Calculated properties

WC gives the manganese vanadium oxide Mn₂V₂O₇ (C2/m) a maximum spin magnetic moment on a single atom of 4.159 μ_B. In the lab, Mn2V2O7 (alpha, triclinic, P-1) shows an ordered moment of 5.19 μB (single crystal, for Mn, 4 K, single-crystal neutron diffraction refinement).
BLYP+D3 gives Si on the As site (site 1 of 2) in sodium lithium gallium arsenide Na₂LiGaAs₂ (Cmce) (1 in 8) (remark: doubtful: the moment doesn't fit the electron count, so bands are partly filled on this k-mesh) a calculated largest energy gap near the Fermi level of 0.549 eV and a calculated energy of the lowest unoccupied state relative to the highest occupied state of 0.000 eV.
PBE0@PBE predicts that CdZnSSe (P3m1) has a calculated bandgap energy of 2.76 eV. Experimentally, Cd0.5Zn0.5S0.5Se0.5 (wurtzite, P63mc) has a band gap of 2.43 eV (film, 300 K, optical transmission).
PBEsol gives In₂Ga₂PSb₃ (Cm) a V/N of 29.1 Å3/atom.